Calculated properties

When Mg11CdO12 (P-3m1) is calculated with DFT-HSE06, the volume per atom is 9.6 Å³/atom. When Mn₃PtO₆ (Cmmm) is calculated with r2SCAN+U, the volume per atom is 10.6 Å³/atom. When ZnCoS2 (P-4m2) is calculated with DFT-r2SCAN, the volume per atom is 18.8 Å³/atom. When TiTaOs₄AlSi (P4/mmm) is calculated with DFT-HSE06, the volume per atom is 14.1 Å³/atom. When TaAsO₅ (P1̄) is calculated with DFT-r2SCAN, the volume per atom is 10.5 Å³/atom. When HfTaZnGa4Ge (Pmm2) is calculated with DFT-r2SCAN, the volume per atom is 16.1 Å³/atom. We ran DFT-r2SCAN on BaSrHgGe (F4̄3m) and found that its volume per atom is 32.1 Å³/atom. We ran DFT-r2SCAN on Ca₃YCu₄O₈ (I4/mmm) and found that its volume per atom is 11.7 Å³/atom. We ran HSE06+D3 on AlSiS₃ (P1̄) and found that its volume per atom is 21.2 Å³/atom. When Bi₂O₂(TeO₃) (C2) is calculated with r2SCAN+rVV10, the volume per atom is 16.1 Å³/atom. Measurements on Bi2O2(TeO3) (Aem2) find a volume of 16.48 Å³/atom (diffraction). We ran DFT-PBEsol on YNb₅C₆ (C2/m) and found that its volume per atom is 11.6 Å³/atom. When ZrAl₈C₇ (R3̄m) is calculated with DFT-HSE06, the volume per atom is 11.6 Å³/atom. We ran r2SCAN+rVV10 on Ba₃NTe (Pm3̄m) and found that its volume per atom is 32.3 Å³/atom. When MgIn₆As₄Se₄ (P4̄2m) is calculated with r2SCAN+rVV10, the volume per atom is 28.2 Å³/atom. When AuSbSe (Pca2₁) is calculated with r2SCAN+D4, the volume per atom is 26.4 Å³/atom. When InTiNb₂O₆ (P6₃/mcm) is calculated with DFT-r2SCAN, the volume per atom is 12.1 Å³/atom.